First-principles data

Task: estimate the r2SCAN result for CdP2 [Pna21] (+1.2% biaxial strain in the (001) plane).
Answer: volume 23.7 Å3/atom
In experiments on unstrained CdP2 (Pna21), the volume is 23.07 Å³/atom (diffraction).

Q: What does HSE06 give for ScNiCoIn [F-43m]?
A: The volume is 15.6 Å3/atom.

Task: estimate the r²SCAN+D3(BJ)-ATM+SOC result for Ti₄ZnAlN₂ [P-6m2].
Answer: volume 12.9 Å3/atom

Task: estimate the PBEsol result for IrRhZnAl [F-43m] (-0.8% biaxial strain in the (110) plane).
Answer: volume 13.1 Å3/atom

Task: estimate the MACE-MPA-0 (machine-learned potential) result for RbICl₂ [P6₃/mmc].
Answer: volume 48.6 Å3/atom

Q: What does MACE-MPA-0 (machine-learned potential) give for Pb₂Hg₂STe₃ [R3m]?
A: The volume is 39.5 Å3/atom.

Q: What does PET-OMat-S (machine-learned potential) give for AuGeSb [P2₁3]?
A: The volume is 22.9 Å3/atom.

Q: What does r2SCAN give for Al₂Se₃ [Cc]?
A: The volume is 25.4 Å3/atom.
Experimentally, it has a volume of 24.63 Å³/atom (diffraction).

Q: What does LDA give for Bi₄Se₂S [R-3m] (at 1.5 GPa)?
A: The volume is 27.5 Å3/atom.

Task: estimate the r2SCAN result for Al₃P₂As [P-4m2].
Answer: volume 21.3 Å3/atom

Task: estimate the MACE-MPA-0 (machine-learned potential) result for Mn₃SnAs [P-4m2] (remark: doubtful: it relaxed to a cell whose proportions differ from the given one's by over 8%).
Answer: volume 19.8 Å3/atom

Q: What does PBEsol give for Ir₇Ga [Fm-3m]?
A: The volume is 14.0 Å3/atom.